{"formula": "monoclinic Y5Ru2O12", "sg": "C2/m", "xc": "r²SCAN", "harmonic mean of the directional hole effective masses [mₑ]": 2.696}
{"formula": "orthorhombic KPdH", "sg": "Cmcm", "xc": "HSE06", "remark": "doubtful", "harmonic mean of the directional hole effective masses [mₑ]": 1.365}
{"formula": "orthorhombic Ba3HfZrO7", "sg": "Cmcm", "xc": "r²SCAN", "remark": "doubtful", "harmonic mean of the directional hole effective masses [mₑ]": 1.478}
{"formula": "trigonal Li2SrSe2", "sg": "P-3m1", "xc": "SG4", "harmonic mean of the directional hole effective masses [mₑ]": 0.497, "modulus of rigidity (Hill average) [GPa]": 26.82, "aggregate Young's modulus Y (VRH) [GPa]": 65.44, "elastic tensor component C11 [GPa]": 71.44, "elastic tensor component C12 [GPa]": 18.79}
{"formula": "monoclinic Sc2BiSbTe6", "sg": "Pm", "xc": "rev-vdW-DF2", "harmonic mean of the directional hole effective masses [mₑ]": 0.447}
{"formula": "Cs4Co2SeS3F2", "sg": "Cm", "xc": "HSE06", "remark": "doubtful", "harmonic mean of the directional hole effective masses [mₑ]": 1.450}
{"formula": "monoclinic Cr2Ag2SbS6", "sg": "C2/m", "xc": "LDA", "remark": "doubtful: the gap is so narrow that the bands may be inverted", "harmonic mean of the directional hole effective masses [mₑ]": 0.745}
{"formula": "monoclinic CsRb3RhO4", "sg": "Cm", "xc": "PBEsol", "remark": "doubtful", "harmonic mean of the directional hole effective masses [mₑ]": 4.563}
{"formula": "monoclinic Ba2Sr2HfSnS8", "sg": "Pm", "xc": "WC", "remark": "doubtful", "harmonic mean of the directional hole effective masses [mₑ]": 0.856}
{"formula": "monoclinic Ba2InGaO5", "sg": "Cm", "xc": "r²SCAN", "harmonic mean of the directional hole effective masses [mₑ]": 3.283, "mixing enthalpy with respect to C2/m Ba2In2O5 and C2/m Ba2Ga2O5 [meV atom⁻¹]": 18.15}
{"formula": "RbBrF6", "sg": "R-3m", "xc": "r²SCAN", "harmonic mean of the directional hole effective masses [mₑ]": 4.184}
{"formula": "tetragonal K4InBr5", "sg": "I4/m", "xc": "r²SCAN+D3(BJ)", "harmonic mean of the directional hole effective masses [mₑ]": 0.820}
{"formula": "monoclinic ZrPt2S2Se4", "sg": "Cm", "case": "2D form, 1-layer slab", "xc": "optB88-vdW", "harmonic mean of the directional hole effective masses [mₑ]": 0.917}
{"formula": "monoclinic SnWMoS6", "sg": "Cm", "case": "2D form, 1-layer slab", "xc": "r²SCAN+D3(BJ)", "remark": "doubtful", "harmonic mean of the directional hole effective masses [mₑ]": 0.493}
{"formula": "MoTlOI4", "sg": "C2", "xc": "TASK", "remark": "not the ground state", "harmonic mean of the directional hole effective masses [mₑ]": 0.703, "maximum local spin moment [Bohr magnetons]": 1.021}
{"formula": "orthorhombic tin monoxide (SnO)", "sg": "Pca2_1", "case": "2D form, number of layers: 2", "xc": "rVV10", "harmonic mean of the directional hole effective masses [mₑ]": 3.821}
{"formula": "Sr6TiMnSn2O14", "sg": "Amm2", "xc": "r²SCAN+rVV10", "harmonic mean of the directional hole effective masses [mₑ]": 1.478, "maximum local spin moment [Bohr magnetons]": 2.601}
{"formula": "cubic Ba3SrPo4", "sg": "Pm-3m", "xc": "PBEsol", "harmonic mean of the directional hole effective masses [mₑ]": 0.267, "modulus of rigidity (Hill average) [GPa]": 16.46, "aggregate Young's modulus Y (VRH) [GPa]": 41.63, "highest Γ-point phonon frequency of the simulation cell [cm⁻¹]": 98.11, "mixing enthalpy with respect to Fm-3m BaPo and Fm-3m SrPo [meV atom⁻¹]": 12.65, "Voigt-Reuss-Hill Poisson ratio ν_VRH": 0.264}
{"formula": "orthorhombic Ca3HfTi2Ir3Ga3", "sg": "Imm2", "xc": "r²SCAN+SOC", "remark": "doubtful", "harmonic mean of the directional hole effective masses [mₑ]": 0.797}
{"formula": "monoclinic Hf2TiPtS8", "sg": "P2/m", "xc": "r²SCAN+D3(BJ)", "harmonic mean of the directional hole effective masses [mₑ]": 0.862, "median optical transition energy [eV]": 3.354}
{"formula": "monoclinic YScTa2Ir4P4", "sg": "Pm", "xc": "r²SCAN", "remark": "doubtful", "harmonic mean of the directional hole effective masses [mₑ]": 0.702}
{"formula": "monoclinic WMoSSe3", "sg": "P2_1/m", "case": "2D form, 1-layer slab", "xc": "r²SCAN+D3(BJ)-ATM", "harmonic mean of the directional hole effective masses [mₑ]": 0.508}
{"formula": "trigonal Hf3S4Se2", "sg": "P31m", "xc": "r²SCAN+D3(BJ)+SOC", "harmonic mean of the directional hole effective masses [mₑ]": 0.339}
{"formula": "monoclinic Ca5MgTe6", "sg": "C2/m", "xc": "PBEsol", "harmonic mean of the directional hole effective masses [mₑ]": 0.302}
{"formula": "monoclinic ZrSn3S7Se", "sg": "Pm", "case": "2D form, number of layers: 2", "xc": "r²SCAN+D3(BJ)", "harmonic mean of the directional hole effective masses [mₑ]": 0.316}
{"formula": "tetragonal ThZr3N4I4", "sg": "I4mm", "xc": "rev-vdW-DF2", "harmonic mean of the directional hole effective masses [mₑ]": 0.479}
{"formula": "monoclinic BaSr2Mg3O6", "sg": "C2", "xc": "HSEsol", "harmonic mean of the directional hole effective masses [mₑ]": 2.703, "modulus of rigidity (Hill average) [GPa]": 41.78, "aggregate Young's modulus Y (VRH) [GPa]": 109.2, "highest Γ-point phonon frequency of the simulation cell [cm⁻¹]": 669.2, "mixing enthalpy with respect to P3121 BaMgO2 and P3121 SrMgO2 [meV atom⁻¹]": 3.497, "Voigt-Reuss-Hill Poisson ratio ν_VRH": 0.307}
{"formula": "orthorhombic Mg2Zn3SSe4", "sg": "Imm2", "xc": "GAM", "harmonic mean of the directional hole effective masses [mₑ]": 0.463}
{"formula": "rhombohedral InSbO3", "sg": "R3m", "xc": "TASK", "harmonic mean of the directional hole effective masses [mₑ]": 2.016}
{"formula": "Sr2SiO4", "sg": "Fddd", "xc": "r²SCAN+D3(BJ)-ATM", "remark": "doubtful", "harmonic mean of the directional hole effective masses [mₑ]": 2.174}
{"formula": "rhombohedral tin disulfide (SnS2)", "sg": "R-3m", "case": "2D form, 1-layer slab", "xc": "TASK", "harmonic mean of the directional hole effective masses [mₑ]": 0.491}
{"formula": "orthorhombic cesium lead bromide (CsPbBr3)", "sg": "Cmcm", "experiment": "CsPbBr3 (Pnma): hole mass 0.24 m_e (single crystal, angle-resolved photoelectron spectroscopy)", "xc": "EV93", "harmonic mean of the directional hole effective masses [mₑ]": 0.705}